Calculated properties

Task: estimate the BEEF-vdW result for Y6InBiCO [No. 216].
Answer: volume per atom 23.0 Å³ per atom

Q: What does PET-OMat-S (machine-learned potential) give for BaSr2Ca3Si2Cl4 [C2]?
A: The volume per atom is 30.6 Å³ per atom.

Task: estimate the r2SCAN meta-GGA result for Bi2O2S [Pnnm] (+0.5% uniaxial strain along [001]).
Answer: volume per atom 18.1 Å³ per atom

Task: estimate the MACE-MPA-0 (machine-learned potential) result for ordered Zn0.5Cd0.5PbP1.5As0.5 [No. 1].
Answer: volume per atom 26.9 Å³ per atom

Q: What does HSE06 hybrid DFT give for CaLaPd2As2 [No. 164] (+3.6% uniaxial strain along [11-20])?
A: The volume per atom is 22.1 Å³ per atom.

Task: estimate the r2SCAN meta-GGA result for SrGaBS4 [No. 125].
Answer: volume per atom 22.7 Å³ per atom

Q: What does DFT (PBEsol) give for Mg2CdHgZn2Te6 [P2] (-2.4% biaxial strain in the (001) plane)?
A: The volume per atom is 27.6 Å³ per atom.

Q: What does DFT (PBEsol) give for SrCa2Zn [No. 99]?
A: The volume per atom is 34.1 Å³ per atom.

Task: estimate the Stillinger-Weber (force field) result for Zn6S2SeTe3 [No. 156].
Answer: volume per atom 24.7 Å³ per atom

Task: estimate the r2SCAN meta-GGA result for Sc5InN6 [No. 10].
Answer: volume per atom 11.6 Å³ per atom

Task: estimate the DFT (PBEsol) result for SnGe5C2 [R3m].
Answer: volume per atom 18.6 Å³ per atom

In experiments on GdSF (P4/nmm), the volume is 16.75 Å³/atom (diffraction).
Task: estimate the HSE06 hybrid DFT result for gadolinium fluorosulfide (GdSF) [No. 129].
Answer: volume per atom 16.8 Å³ per atom